crystal & symmetry & observed & functional & result \\
\hline
dilithium carbonate & Cm, monoclinic & Li2CO3 (C2/c): optical gap = 7.5 eV (roughly, between 7.1 and 7.6 eV by the onset's assumed shape, at 295 K, by reflection electron energy loss spectroscopy) & HSE06 & calculated minimum direct energy gap 7.26 eV \\
CsKSnI$_{6}$ (cesium potassium tin iodide) & P3, trigonal & - & HSE06 & calculated minimum direct energy gap 1.26 eV \\
Rb2AuRhBr6 & Fm-3m & - & HSE06 & calculated minimum direct energy gap 1.11 eV \\
Ba2CuO2Cl & R-3m & - & r²SCANh & calculated minimum direct energy gap 3.50 eV; density 4.50 g/cm³; decomposition energy ΔE$_{d}$ (compound minus competing phases) -51 meV per atom \\
Rb9K28Cl37 & P-4m2 & - & r2SCAN & calculated minimum direct energy gap 4.97 eV \\
BeGeF$_{4}$ & P2$_{1}$/m, monoclinic & - & HSE06+D3 & calculated minimum direct energy gap 6.85 eV; density 3.23 g/cm³; decomposition energy ΔE$_{d}$ (compound minus competing phases) 41 meV per atom \\
Mg$_{2}$ZnN$_{2}$ (magnesium zinc nitride) & C2/c, monoclinic & - & HSE06 & calculated minimum direct energy gap 2.15 eV; density 4.06 g/cm³ \\
BaAuSeF & Cmme & - & HSE06 & calculated minimum direct energy gap 2.38 eV; density 7.51 g/cm³ \\
Li2MgS2 & P-3m1 & - & r²SCANh & calculated minimum direct energy gap 4.99 eV; density 2.12 g/cm³; decomposition energy ΔE$_{d}$ (compound minus competing phases) 24 meV per atom \\
KMo$_{2}$Br$_{7}$ (potassium molybdenum bromide) & Fmm2, orthorhombic & - & r²SCAN+rVV10 & calculated minimum direct energy gap 1.49 eV \\
AsTeCl & P6$_{3}$mc, hexagonal & - & HSE06+D3 & calculated minimum direct energy gap 1.55 eV; density 5.20 g/cm³ \\
KSc2F7 & Cmmm & - & r2SCAN & calculated minimum direct energy gap 6.59 eV \\
Cs$_{3}$Au$_{3}$SbAs & R3m, rhombohedral & - & HSE06 & calculated minimum direct energy gap 1.85 eV \\
RbCuS (rubidium copper sulfide) & P6$_{3}$/mmc, hexagonal & - & HSE06 & calculated minimum direct energy gap 1.49 eV \\
cubic CrCs2SiN4 & #216 & - & HSE06 & calculated minimum direct energy gap 1.74 eV \\
potassium hexabromostannate(IV) & Pc, monoclinic & - & HSE06 & calculated minimum direct energy gap 3.13 eV \\
yttrium trihydroxide & P6$_{3}$/m, hexagonal & - & PBE & calculated minimum direct energy gap 3.81 eV \\
CaBe(CO$_{3}$)$_{2}$ & I$\bar{4}$2d, tetragonal & - & HSE06 & calculated minimum direct energy gap 7.16 eV; density 2.74 g/cm³; decomposition energy ΔE$_{d}$ (compound minus competing phases) 25 meV per atom \\
KBaGaTe5 & I4/mcm & - & HSE06 & calculated minimum direct energy gap 1.08 eV \\
potassium calcium trichloride & R3c, rhombohedral & - & HSE06 & calculated minimum direct energy gap 6.78 eV \\
TiCrFe$_{4}$Si$_{2}$ (titanium chromium iron silicide) & I4$_{1}$/amd, tetragonal & - & PBE & calculated minimum direct energy gap 0.16 eV \\
CaYCuS3 & Cmcm & - & HSE06 & calculated minimum direct energy gap 2.13 eV; density 3.89 g/cm³; decomposition energy ΔE$_{d}$ (compound minus competing phases) 51 meV per atom \\
Na$_{6}$(C$_{2}$)(CN$_{2}$)$_{2}$ & C2/m, monoclinic & - & HSE06 & calculated minimum direct energy gap 4.72 eV \\
ZnHfF$_{6}$ (zinc hafnium fluoride) & R$\bar{3}$, rhombohedral & - & HSE06 & calculated minimum direct energy gap 9.17 eV \\